First-principles data

compound & space group & functional & result & experiment \\
\hline
monoclinic La$_{4}$GeBi$_{2}$Se & #10 & r2SCAN+rVV10 & sunlight absorbed by an opaque piece 62 %; daylight through a 10 nm film 44 %; width of hyperbolic range 0.00 eV; mean interband ε2 from 800 to 2500 nm 14 & - \\
Bi2MoO6 & Pca21 & DFT (r2SCAN) & electrons per atom (filled shells, O 2p) 4.9; band centre from the valence band top (filled shells, O 2p) -2.64 eV & - \\
Pd3Te2 & Ibam & DFT (r2SCAN) & colour CIELAB (L*) 79; colour CIELAB (a*) 2; colour CIELAB (b*) 6; colour CIELAB (C*) 7 & - \\
rhombohedral FePd$_{2}$Au & #160 & DFT (r2SCAN) & states at Fermi level with spin-orbit coupling 0.60 per eV per atom & - \\
tetragonal AgRuO$_{4}$ & #88 & DFT (r2SCAN) & shear modulus 18.2 GPa; Young's modulus 49.3 GPa; Poisson ratio 0.36; density 5.85 g/cm³; hydrostatic bulk modulus 55.6 GPa; universal anisotropy index 0.31 & - \\
orthorhombic LuPtGe & #62 & DFT (r2SCAN) & plasma frequency 4.19 eV; rms Fermi velocity 5.99 ×10⁵ m/s; resistivity times mean free path 17.8 ×10⁻¹⁶ Ω m²; lowest plasma frequency 3.53 eV; highest plasma frequency 5.17 eV; resistivity times mean free path along best axis 11.5 ×10⁻¹⁶ Ω m² & - \\
AlScLa2S6 & P21/c, #14 & DFT (r2SCAN) & formation energy -2.1 eV per atom & - \\
TbZn12 & I4/mmm & DFT (r2SCAN) & wavelength (dip in reflectance) 660 nm; reflectance (dip in reflectance) 60 % & - \\
Fe2CuAl & I4/mmm & DFT (r2SCAN) & magnetic moment 1.3 μB per atom & Fe2CuAl (F-43m): saturation moment per atom = 0.825 μB (polycrystal, 5 K, SQUID magnetometry at 5 T) \\
monoclinic Sr$_{2}$Mg$_{2}$Pt & #15 & DFT (r2SCAN) & calculated band gap 0.0 eV & - \\
orthorhombic CaRu$_{2}$Si$_{2}$ & #70 & DFT (r2SCAN) & states at the Fermi level 0.19 per eV per atom & - \\
tetragonal Fe$_{4}$CoPt$_{3}$ & #139 & DFT (r2SCAN) & mean Bader basin volume (Fe) 10.3 Å³; mean Bader basin volume (Co) 11.7 Å³; mean Bader basin volume (Pt) 18.1 Å³ & - \\